{"compound": "LiIS3", "space_group": "P63", "method": "PBEsol+D3", "formation energy from the elements [eV/atom]": -0.4}
{"compound": "hexagonal TiTaCo6 intermetallic", "space_group": "P-6m2", "method": "BLYP", "remark": "doubtful: it includes the strain energy of another functional's geometry", "formation energy from the elements [eV/atom]": -0.2}
{"compound": "L12 PbPd3", "method": "r2SCAN", "formation energy from the elements [eV/atom]": -0.3, "lab value": "formation enthalpy = -118 kJ/mol (give or take 0.032, by direct synthesis calorimetry)"}
{"compound": "rock-salt MgSe", "space_group": "Fm-3m", "method": "PBEsol", "formation energy from the elements [eV/atom]": -1.3, "lab value": "formation enthalpy = -272.3 kJ/mol, or -1.411 eV/atom (rocksalt, 298 K)"}
{"compound": "cubic Al4AsP3", "space_group": "P-43m", "method": "LDA", "formation energy from the elements [eV/atom]": -0.6}
{"compound": "CuZnN", "space_group": "F-43m", "method": "MACE-MPA-0 (machine-learned potential)", "formation energy from the elements [eV/atom]": 0.5}
{"compound": "tetragonal cadmium tin telluride (Cd3SnTe4)", "space_group": "P4/mmm", "method": "PBEsol", "formation energy from the elements [eV/atom]": -0.3}
{"compound": "defect chalcopyrite In2ZnSe4", "method": "LDA", "remark": "doubtful: it includes the strain energy of another functional's geometry", "formation energy from the elements [eV/atom]": -0.5}
{"compound": "tetragonal scandium gallium aluminum nitride (ScGaAl2N4)", "space_group": "P4mm", "method": "PBE", "remark": "doubtful: it includes the strain energy of another functional's geometry", "formation energy from the elements [eV/atom]": -1.2}
{"compound": "chalcopyrite TlCuTe2", "method": "PET-OMAD-S (machine-learned potential)", "formation energy from the elements [eV/atom]": -0.1, "lab value": "TlCuTe2 (phase not stated): formation enthalpy = -72.6 kJ/mol, or -0.188 eV/atom (298 K, EMF)"}
{"compound": "MoVC2", "space_group": "P-3m1", "method": "revPBE", "formation energy from the elements [eV/atom]": -0.1}
{"compound": "tetragonal TaRe intermetallic", "space_group": "P4/nmm", "method": "PBE", "remark": "doubtful: it includes the strain energy of another functional's geometry", "formation energy from the elements [eV/atom]": -0.2}
{"compound": "trigonal scandium indium aluminum nitride (ScInAlN3)", "space_group": "P3m1", "method": "PBEsol", "formation energy from the elements [eV/atom]": -1.0}
{"compound": "cubic Ag3Rh intermetallic", "space_group": "Pm-3m", "method": "PBEsol", "formation energy from the elements [eV/atom]": 0.2}
{"compound": "tetragonal tantalum zirconium carbide (TaZrC2)", "space_group": "P-4m2", "method": "PET-OMAD-S (machine-learned potential)", "formation energy from the elements [eV/atom]": -0.2}
{"compound": "trigonal Al3PAs2", "space_group": "P3m1", "method": "TPSS", "formation energy from the elements [eV/atom]": -0.5}
{"compound": "trigonal MgGeN2", "space_group": "P3m1", "method": "PBE", "remark": "doubtful: it includes the strain energy of another functional's geometry", "formation energy from the elements [eV/atom]": -0.3}
{"compound": "BaCu2S2", "space_group": "I4/mmm", "method": "r2SCAN", "formation energy from the elements [eV/atom]": -1.1}
{"compound": "cubic CdSe", "space_group": "F-43m", "method": "r2SCAN", "formation energy from the elements [eV/atom]": -0.8, "lab value": "CdSe (α, P63mc): formation enthalpy = -146.8 kJ/mol (298.15 K, Knudsen/torsion effusion)"}
{"compound": "cubic WNi intermetallic", "space_group": "Pm-3m", "method": "PBEsol", "formation energy from the elements [eV/atom]": 0.3}
{"compound": "fluorite-type Sn2Pt", "method": "PW91", "formation energy from the elements [eV/atom]": -0.4}
{"compound": "CsRb2I3", "space_group": "P-3m1", "method": "PBE", "formation energy from the elements [eV/atom]": -1.6}
{"compound": "PtCuAl3", "space_group": "P3m1", "method": "LDA", "formation energy from the elements [eV/atom]": -0.6}
{"compound": "ScInN2", "space_group": "R-3m", "method": "r2SCAN", "formation energy from the elements [eV/atom]": -1.1}
{"compound": "Cd3PbF8", "space_group": "Pm-3m", "method": "PBEsol", "formation energy from the elements [eV/atom]": -2.2}
{"compound": "hexagonal tantalum vanadium nitride (TaVN2)", "space_group": "P-6m2", "method": "PET-OMat-S (machine-learned potential)", "formation energy from the elements [eV/atom]": -1.2}
{"compound": "tetragonal AgPN2", "space_group": "I-42d", "method": "PET-MAD-S 1.6 (machine-learned potential)", "formation energy from the elements [eV/atom]": -0.2}
{"compound": "hexagonal tantalum niobium nitride (TaNbN2)", "space_group": "P-6m2", "method": "PBE", "formation energy from the elements [eV/atom]": -1.2}
{"compound": "InAl2P2As", "space_group": "P3m1", "method": "PBEsol", "formation energy from the elements [eV/atom]": -0.4}
{"compound": "tetragonal TaCoNiAl intermetallic", "space_group": "P4mm", "method": "SevenNet-0 (machine-learned potential)", "formation energy from the elements [eV/atom]": -0.5}
{"compound": "trigonal SbCuS2", "space_group": "P3m1", "method": "PBEsol", "formation energy from the elements [eV/atom]": -0.2, "lab value": "SbCuS2 (Pnma): formation enthalpy = -126.9 kJ/mol, or -0.3288 eV/atom (powder, 298 K, EMF with a Cu+ solid electrolyte)"}
{"compound": "tetragonal AlCo2Ag intermetallic", "space_group": "P4/mmm", "method": "MACE-MPA-0 (machine-learned potential)", "formation energy from the elements [eV/atom]": 0.1}